First-principles data

r2SCAN gives FeOF [Pmn21] a volume of 10.9 Å³ per atom.
r2SCAN predicts that ScTa2CN2 [R-3m] has a volume of 10.9 Å³ per atom.
r2SCAN gives BeAlAsTe [Pmm2] a volume of 22.9 Å³ per atom.
PBEsol predicts that BaTe2 [I4/mmm] has a volume of 38.2 Å³ per atom.
r2SCAN gives CrTiTaO6 [P42nm] a volume of 10.7 Å³ per atom.
r2SCAN predicts that Mg31ZnO32 [Pm-3m] has a volume of 9.3 Å³ per atom.
r2SCAN predicts that CaBiSiS4 [P4/nnc] has a volume of 28.8 Å³ per atom.
HSE06+D3 predicts that (S12)(CO2) [C2/m] has a volume of 23.8 Å³ per atom.
r2SCAN gives Cu3SiS4 [I-42m] a volume of 17.4 Å³ per atom.
r2SCANh predicts that LiNbMoO6 [R3] has a volume of 12.5 Å³ per atom.
r2SCAN predicts that NiCd [Cmmm] (nonmagnetic calculation) has a volume of 14.7 Å³ per atom. Measurements on NiCd (Fd-3m) find a volume of 15.41 Å³/atom (293 K, diffraction).
r2SCAN+rVV10 predicts that KIrTe2 [R-3m] has a volume of 27.7 Å³ per atom.